Simulation summary

Q: What does HSE06@PBE give for polar orthorhombic HfO₂ in #29 (under biaxial strain of +1.5% in the (001) plane)?
A: The computed band-gap energy is 6.25 eV.
Measurements on unstrained HfO2 (monoclinic, P21/c) find a band gap of 5.7 eV.

Task: estimate the DFT-LDA result for thortveitite (Sc₂Si₂O₇) in #12 (under biaxial strain of +2% in the (001) plane).
Answer: computed band-gap energy 4.06 eV

Q: What does DFT (PBE) give for Au₂In₆Bi intermetallic in #164?
A: The computed band-gap energy is 0.00 eV.

Q: What does r²SCAN+D3(BJ) give for Na₅PF₂ in #123 (P = 12 GPa)?
A: The computed band-gap energy is 0.00 eV.

Task: estimate the HSE06 hybrid DFT result for chalcopyrite AlCuS₂.
Answer: computed band-gap energy 3.12 eV
Experiment gives AlCuS2 (I-42d) a band gap of 3.49 eV (300 K, optical).

Task: estimate the HSE06@PBE result for inverse spinel MgGa2O4 in Imma (+2.25% uniaxial strain along [001]).
Answer: computed band-gap energy 4.31 eV

Task: estimate the DFT (PBE) result for NaCl-type TbN (uniaxial strain ∥ [111]: -0.8%).
Answer: computed band-gap energy 0.00 eV

Q: What does PW91 give for Nb3Ta3PtAl in R3 (on the lattice of Nb3Mo3PtAl)?
A: The computed band-gap energy is 0.00 eV.